Computed values

## orthorhombic N6Nb4TiV in Pmm2, under 12 GPa
r²SCAN results
DOS near E_F (about ±0.4 eV): 0.488 states/eV per atom

## Zr2TiC3 in P-3m1
r²SCAN+rVV10 results
computed bandgap energy: 0.00 eV

## rhombohedral Cl2Fe in R-3m
rev-vdW-DF2 results
remark: without LO-TO splitting
highest Γ-point phonon frequency: 274 cm⁻¹

## monoclinic AlGaP2S8 in C2
PBEsol results
polycrystalline transverse sound velocity: 2.529 km/s
elastic-constant Debye temperature T_D: 298.1 K

## cubic O2Th, +5.4% [001]/[110] shear strain
r²SCAN results
computed bandgap energy: 4.89 eV
measured: unstrained O2Th (Fm-3m): band gap = 5.75 eV

## Sr2CuO4 in I4/mmm
LDA results
remark: doubtful
DOS near E_F (about ±0.2 eV): 0.434 states/eV per atom

## GaN
GFN1-xTB (tight binding) results
G_H: 52.92 GPa
E_Hill: 134.4 GPa
C11: 175.6 GPa
C12: 64.42 GPa
C13: 49.41 GPa
C33: 201.2 GPa
measured: shear modulus = 118 GPa, Young's modulus = 305 GPa (hexagonal, Voigt average of measured single-crystal stiffnesses), C11 = 390 GPa (single crystal, 300 K), C12 = 145 GPa (wurtzite), C13 = 106 GPa (wurtzite), C33 = 400 GPa (298 K)

## tetragonal HfNbO8Zr2 in I-4, -3% uniaxial deformation along [001]
PBE results
energy difference ΔE with respect to the unstrained lattice: 8.954 meV/atom
uniaxial tensile stress (negative in compression): -8.329 GPa

## Ga3NP2, nanosheet
PBEsol results
conduction band minimum below the vacuum level: 3.70 eV

## cubic NiTi2 in Fd-3m
PBEsol results
remark: doubtful: the average over energy may be far from the value at the Fermi level itself, and can even change the other way
DOS near E_F (about ±0.4 eV): 1.465 states/eV per atom

## tetragonal Al3InN4 in I4/mmm, -1.2% uniaxial deformation along [001]
PBEsol results
a: 4.281 Å
cell length c: 8.283 Å
volumetric mass density: 5.510 g cm⁻³
mean nearest-neighbour (NN) spacing: 2.026 Å
d_min(In–first shell): 2.140 Å
maximum first-shell bond length around indium: 2.214 Å

## orthorhombic GePbSe4 in Cmmm
PBE results
volumetric mass density: 5.793 g cm⁻³
mean nearest-neighbour (NN) spacing: 2.614 Å
a: 8.972 Å
unit-cell parameter b: 9.191 Å
cell length c: 4.142 Å
mean distance between the Se site and its first-shell neighbors: 2.801 Å

## monoclinic GaSbTe3 in C2/m
PET-OMAD-S (machine-learned potential) results
remark: doubtful: it includes the strain energy of another functional's geometry
ΔE_f: -0.09 eV atom⁻¹

## BaAl2ZrO6 in P4/mmm
rigid-ion Morse (force field) results
average volume per atom: 10.6 Å³ per atom

## tetragonal GaGeSbTe4 in I-4m2
PBE results
computed bandgap energy: 0.00 eV

## tetragonal MoW7 in P-4m2
optB88-vdW results
DOS near E_F (about ±0.2 eV): 0.348 states/eV per atom

## orthorhombic CuOTl in Pmmm
PBE results
average volume per atom: 19.6 Å³ per atom

## CsCl-type AlRu, +1.2% biaxial strain parallel to (001)
MACE-MPA-0 (machine-learned potential) results
average volume per atom: 13.9 Å³ per atom
measured: unstrained AlRu (Pm-3m): volume = 13.39 Å³/atom (diffraction)

## cubic perovskite NbO3Sr
LDA (VWN) results
remark: doubtful
DOS near E_F (about ±0.2 eV): 0.236 states/eV per atom

## tetragonal AgMn3N in P-4m2, -0.5% biaxial strain parallel to (001)
MACE-MPA-0 (machine-learned potential) results
remark: doubtful
average volume per atom: 12.3 Å³ per atom
measured: unstrained AgMn3N (Pm-3m): volume = 12.99 Å³/atom (diffraction)

## rhombohedral ErSeTeTl in R3m
r²SCAN results
remark: doubtful: it includes the strain energy of another functional's geometry
ΔE_f: -1.47 eV atom⁻¹

## ThPt2Ge2 in P4/nmm, -1% biaxial strain in the (001) plane
r²SCAN results
average volume per atom: 18.9 Å³ per atom

## rhombohedral GeSi in R-3m, +1% biaxial strain parallel to (0001)
GFN1-xTB (tight binding) results
energy difference ΔE with respect to the unstrained lattice: 2.266 meV/atom
average in-plane normal stress (+ tensile, − compressive): 1.540 GPa

## Ni in Fm-3m, -1% biaxial strain in the (111) plane
MEAM (force field) results
energy difference ΔE with respect to the unstrained lattice: 2.934 meV/atom
average in-plane normal stress (+ tensile, − compressive): -4.419 GPa